crystal	symmetry	system	method	remark	result	observed
La2AgSi3	P-6m2, no. 187	-	DFT-LDA	-	density of electronic states g(E) within roughly 0.2 eV on either side of the Fermi level 0.597 states/eV per atom	-
Mo3Rh	Pm-3n	-	DFT (r2SCAN)	-	density of electronic states g(E) within roughly 0.2 eV on either side of the Fermi level 1.255 states/eV per atom; Hill-averaged shear modulus GH 104.3 GPa; E_VRH 278.2 GPa; elastic stiffness constant C11 510.3 GPa; elastic stiffness constant C12 164.2 GPa; elastic stiffness constant C44 73.34 GPa	-
CaSc2O4	Fd-3m, no. 227	-	DFT (PBEsol)	-	ΔEf -3.47 eV per atom	-
Hg4SSeTe2	I-42m, no. 121	-	DFT (PBEsol)	without LO-TO splitting	highest phonon wavenumber at q = 0 (without LO–TO splitting) 234 1/cm	-
ordered WSi0.5Ge0.5	P2/m, no. 10	-	DFT (PBEsol)	-	mean bond length between the W site and its 12 nearest neighbours 2.811 angstrom	-
LaTi3	Cmmm	-	DFT-LDA	doubtful	average vF 2.384 10⁵ m/s	-
Ca3Ga2O6	I4/mmm	at 3 GPa	GW (G0W0 from PBEsol)	-	computed Eg 3.45 eV	-
wurtzite BAs	P63mc	-	DFT (r2SCAN)	-	elastic stiffness constant C44 115.6 GPa; ω_max(Γ) of the simulation cell 721.0 1/cm; isotropic Poisson ratio (VRH) 0.132; isotropic aggregate VP 7.936 km s⁻¹; S-wave velocity of the polycrystalline material 5.166 km s⁻¹; ΘD (elastic) 704.9 K	BAs (cubic, F-43m): Poisson's ratio = 0.22; BAs (zincblende, F-43m): Debye temperature = 800 K
PbHgZn2S4	R3m, no. 160	-	PBEsol+U	-	effective mass of electrons 0.70 m₀	-
ordered Mg0.5Cd0.5	P4/mmm, no. 123	lattice parameters set to PdCd values	DFT (PBEsol)	-	c-axis resistivity–mean free path product 7.494 10⁻¹⁶ Ω m²	-
SrSb2SnO6	R3, no. 146	[0001] axis strained uniaxially by +4.5%	DFT (PBEsol)	without LO-TO splitting	highest phonon wavenumber at q = 0 (without LO–TO splitting) 663 1/cm	-
Cu2SnBr6	R-3, no. 148	-	PBEsol+D3(BJ)	-	mean atomic volume 24.8 Å^3/atom	-
La3O4At	P4/mmm	-	DFT (r2SCAN)	-	ΔEf -3.46 eV per atom	-
ordered Sn0.6Si0.4	Imm2, no. 44	[010] axis strained uniaxially by +1%	DFT (PBEsol)	-	lowest optical-branch frequency at the BZ center (negative for an imaginary mode) 35.42 1/cm	-
TaRu3Ge2	P4/mmm, no. 123	[001] axis strained uniaxially by +1.6%	DFT (PBEsol)	doubtful	E_strained − E_unstrained 2.655 meV per atom	-
GaAl2B2N5	R3m	-	vdW-DF2	-	harmonic average of the effective mass of holes over crystal directions 0.816 m₀	-
WPtNi2	I-4m2, no. 119	-	r²SCAN+rVV10	-	density of electronic states g(E) within roughly 0.2 eV on either side of the Fermi level 0.616 states/eV per atom; average vF 3.355 10⁵ m/s; unscreened plasma energy averaged over polarisation directions 4.080 eV; free-carrier plasma energy in the ab plane 4.702 eV; Drude plasma energy ħω_p along the c axis 2.389 eV; orientation-averaged ρλ product 11.59 10⁻¹⁶ Ω m²	-
BeCdGeTe4	I-4, no. 82	-	WC	-	ΔEf -0.19 eV per atom	-
Sn4SSe2Te	P2/m, no. 10	-	DFT (r2SCAN)	-	mean bond length between the Sn site and its 6 nearest neighbours 3.033 angstrom	-
B2 LiPd	-	+3% (111) biaxial strain	DFT (PBEsol)	-	mean atomic volume 13.2 Å^3/atom	unstrained LiPd (Pm-3m): volume = 13.19 Å³/atom (diffraction)
GaAl2N3	P-3m1, no. 164	[11-20] axis strained uniaxially by -1%	B1WC	-	computed smallest direct gap 5.447 eV	GaAl2N3 (alloy, P63mc): band gap = 4.87 eV (film, optical transmittance and reflectance)
K2NiF4-type Ba2SnO4	-	+3% [001]/[100] shear strain	PBEsol0	-	lowest optical-branch frequency at the BZ center (negative for an imaginary mode) 91.96 1/cm	-
Au2Al2Se3S	P1, no. 1	-	DFT (r2SCAN)	-	effective mass of electrons 0.29 m₀	-
CdHg2Mn2O5	R3m, no. 160	-	CHGNet 0.3.0 (machine-learned potential)	-	elastic stiffness constant C44 12.67 GPa; isotropic Poisson ratio (VRH) 0.426; isotropic aggregate VP 3.807 km s⁻¹; S-wave velocity of the polycrystalline material 1.363 km s⁻¹; ΘD (elastic) 181.2 K	-